Calculated properties

HSE06 run on MgHg3Se4 (space group P-43m) finished: formation energy = -0.6 eV per atom
r2SCAN run on GaZn2O2N (space group Cmc21) finished: bulk modulus = 164 GPa
r2SCAN run on Ba5Ga6O14 (space group Cmc21), interstitial C (remark: with one O atom pushed out of its site) finished: interstitial carbon binding energy = -3.03 eV, volume change on inserting one C atom = 13.2 Å³
r2SCAN run on TaTi2C2 (space group C2/c), Mn as a dilute alloying solute finished: ΔH_sol(Mn) = 1.14 eV, solution energy of Mn referenced to its chemical potential at saturation = 1.22 eV, change in crystal volume on incorporating a single manganese impurity = -3.8 Å³
PBEsol run on La2Sr2O5 (space group Cmce) finished: cell volume per atom = 16 Å³/atom
r2SCAN run on L12 SnPt3 finished: crystallographic density D_x = 17.92 g/cm³, E_compound − E_competing phases = -48 meV per atom, crystal binding energy relative to isolated atoms = 5.47 eV per atom, total DOS at the Fermi energy = 0.30 per eV per atom
r2SCAN+rVV10 run on orthorhombic strontium plumbate (010) surface (remark: may be polar) finished: surface energy γ = 1.2 J m⁻²
r2SCAN+rVV10 run on kesterite Cu2ZnSnSe4 (space group I-4) finished: theoretical E_gap = 0.1 eV [experiment: band gap 0.98 eV (powder, diffuse reflectance)]
r2SCAN+rVV10 run on CuPd2Ba3 (space group Pnma) finished: shear modulus G = 13 GPa, Young's modulus of elasticity = 34 GPa
r2SCAN+rVV10 run on CdBa2Sb2 (space group Cmc21) finished: cell volume per atom = 38 Å³/atom
r2SCAN+rVV10 run on Bi4ZnGd2 (space group P-4m2) finished: shear modulus G = 31 GPa, Young's modulus of elasticity = 80 GPa
HSE06 run on ZrSnO3 (space group Pbam) finished: formation energy = -2.5 eV per atom